Calculations on Al$_{16}$Rh$_7$Ti$_6$ [Fm$\bar{3}$m] with r²SCAN yield an atomic volume of 15 Å3/atom.
With vdW-DF-cx, we obtain for C14 Laves phase CaLi$_2$ [P6$_3$/mmc] an atomic volume of 28 Å3/atom. Experiment gives it a volume of 28.97 Å³/atom (diffraction).